Computed values

compound, space group, case, method, remark, result, expt.
W2NbIr, P42/mmc, -, MS-PBEl, -, average DOS within approximately ±0.2 eV of the Fermi level 1.113 states/eV per atom, -
MnRhPtGa, F-43m, -, DFT-HSE06, -, average DOS within approximately ±0.2 eV of the Fermi level 0.205 states/eV per atom; electron spin polarization in an energy window around E_F 65.22 %; largest on-site spin moment 4.254 Bohr magnetons, -
Ru2Cu, I4/mmm, -, DFT (LDA), -, average DOS within approximately ±0.2 eV of the Fermi level 0.743 states/eV per atom; Fermi velocity averaged over the Fermi surface 4.979 10⁵ m/s, -
Ti3Ru, Immm, on the lattice of Zr3Ru, DFT-PBEsol, -, average DOS within approximately ±0.2 eV of the Fermi level 1.309 states/eV per atom; Fermi velocity averaged over the Fermi surface 1.966 10⁵ m/s, -
CuMg3Zn2, Amm2, -, r2SCAN+D4, -, average DOS within approximately ±0.2 eV of the Fermi level 0.290 states/eV per atom, -
CuAl5, P-62m, -, optB88-vdW, -, average DOS within approximately ±0.2 eV of the Fermi level 0.421 states/eV per atom, -
CsSn4Bi3, P4/mmm, -, HSE03, -, average DOS within approximately ±0.2 eV of the Fermi level 0.382 states/eV per atom, -
YRhCoP2, I-4m2, -, DFT-HSE06, not the ground state, average DOS within approximately ±0.2 eV of the Fermi level 0.202 states/eV per atom; electron spin polarization in an energy window around E_F 17.28 %; modulus of rigidity (Hill average) 95.07 GPa; VRH Young's modulus 236.7 GPa; C11 279.0 GPa; C12 74.78 GPa, -
Nb5In, P4/mmm, -, rev-vdW-DF2, -, average DOS within approximately ±0.2 eV of the Fermi level 0.773 states/eV per atom, -
ordered Al0.5In0.375Ga0.125, P4/mmm, -, DFT-PBEsol, -, average DOS within approximately ±0.2 eV of the Fermi level 0.438 states/eV per atom, -
Nb3Pt2, I4/mmm, -, DFT-PBEsol, -, average DOS within approximately ±0.2 eV of the Fermi level 0.701 states/eV per atom; modulus of rigidity (Hill average) 77.25 GPa; VRH Young's modulus 209.2 GPa; C11 426.4 GPa; C12 113.3 GPa; C13 162.0 GPa, -
Ge3C, R-3m, "+2.4% biaxial strain in the (0001) plane, other dimensions held", AM05, -, average DOS within approximately ±0.2 eV of the Fermi level 0.073 states/eV per atom, -
SrCaFe4Ge4, Cmmm, -, optB88-vdW, -, average DOS within approximately ±0.2 eV of the Fermi level 1.047 states/eV per atom; electron spin polarization in an energy window around E_F -32.32 %; largest on-site spin moment 1.727 Bohr magnetons, -
Ti2Ru5Ir, Amm2, -, DFT-PBEsol, -, average DOS within approximately ±0.2 eV of the Fermi level 1.089 states/eV per atom; modulus of rigidity (Hill average) 105.8 GPa; VRH Young's modulus 282.1 GPa; Voigt-Reuss-Hill Poisson ratio ν_VRH 0.333; polycrystalline P-wave velocity 5.957 km/s; polycrystalline shear wave velocity 2.981 km/s, -
ordered PdIn0.5Ga0.5, P4/mmm, -, DFT-r2SCAN, doubtful, average DOS within approximately ±0.2 eV of the Fermi level 0.383 states/eV per atom; Fermi velocity averaged over the Fermi surface 7.339 10⁵ m/s; unscreened plasma frequency along c 6.743 eV, -
Co5Pt, Cmmm, -, DFT (LDA), -, average DOS within approximately ±0.2 eV of the Fermi level 1.209 states/eV per atom; electron spin polarization in an energy window around E_F -55.55 %; largest on-site spin moment 1.643 Bohr magnetons, -
BaGe2Sn3, P6/mmm, -, TM, -, average DOS within approximately ±0.2 eV of the Fermi level 0.482 states/eV per atom, -
BaGa2Sn3, P6/mmm, -, WC, doubtful, average DOS within approximately ±0.2 eV of the Fermi level 0.470 states/eV per atom, -
Zr3VIn2C2, P3m1, -, DFT-r2SCAN, -, average DOS within approximately ±0.2 eV of the Fermi level 0.385 states/eV per atom, -
La4Ga2Al, R-3m, -, DFT-r2SCAN, -, average DOS within approximately ±0.2 eV of the Fermi level 1.003 states/eV per atom, -
In2GaAsBi2, Imm2, on the lattice of In2GaAsSb2, DFT-PBEsol, -, average DOS within approximately ±0.2 eV of the Fermi level 0.100 states/eV per atom, -
MgLaY, Cmcm, -, r2SCAN-L, -, average DOS within approximately ±0.2 eV of the Fermi level 1.089 states/eV per atom, -
antiperovskite Y3SnC, -, -, WC, -, average DOS within approximately ±0.2 eV of the Fermi level 0.427 states/eV per atom, -
Sc2SiTe, R3m, on the lattice of Sc2GeTe, DFT-PBEsol, -, "average DOS within approximately ±0.2 eV of the Fermi level 0.326 states/eV per atom; Fermi velocity averaged over the Fermi surface 4.098 10⁵ m/s; Drude ħω_p (rms average over x, y and z) 2.628 eV; in-plane Drude plasma frequency 2.433 eV; unscreened plasma frequency along c 2.979 eV; product of resistivity and electron mean free path, averaged over directions 34.33 10⁻¹⁶ Ω m²", -
In3Ga2N4As, R3m, -, HSE12s, -, average DOS within approximately ±0.2 eV of the Fermi level 0.053 states/eV per atom, -
ZrGe, Cmcm, -1.5% biaxial strain in the (001) plane, HSE12, -, average DOS within approximately ±0.2 eV of the Fermi level 0.258 states/eV per atom; Fermi velocity averaged over the Fermi surface 4.583 10⁵ m/s; strain energy E_s 6.917 meV/atom; mean in-plane stress (negative in compression) -4.014 GPa, -
beta-FeB, -, -, DFT (LDA), -, average DOS within approximately ±0.2 eV of the Fermi level 0.829 states/eV per atom; electron spin polarization in an energy window around E_F -74.50 %; largest on-site spin moment 1.169 Bohr magnetons, "ordered moment = 1.1 μB (for Fe, 4 K, magnetisation)"
HfZrRu2Sb2, P-4m2, "+2.4% uniaxial strain along [110], other dimensions held", DFT-PBEsol, -, "average DOS within approximately ±0.2 eV of the Fermi level 1.328 states/eV per atom; strain energy E_s 7.926 meV/atom; uniaxial stress (+ tensile, − compressive) 5.065 GPa", -
Cu3Au-type TiIr3, -, at 5 GPa, DFT-HSE06, -, average DOS within approximately ±0.2 eV of the Fermi level 0.477 states/eV per atom; Fermi velocity averaged over the Fermi surface 5.853 10⁵ m/s, -
Ti2W5, R-3m, -, DFT (LDA), -, average DOS within approximately ±0.2 eV of the Fermi level 0.834 states/eV per atom, -
Lu2PbI2, R-3m, -, rVV10, -, average DOS within approximately ±0.2 eV of the Fermi level 0.142 states/eV per atom, -
Ni2CuAl, P4/mmm, -, r2SCAN+rVV10, -, "average DOS within approximately ±0.2 eV of the Fermi level 0.251 states/eV per atom; Fermi velocity averaged over the Fermi surface 4.623 10⁵ m/s; Drude ħω_p (rms average over x, y and z) 4.034 eV; in-plane Drude plasma frequency 3.463 eV; unscreened plasma frequency along c 4.982 eV; product of resistivity and electron mean free path, averaged over directions 18.42 10⁻¹⁶ Ω m²", -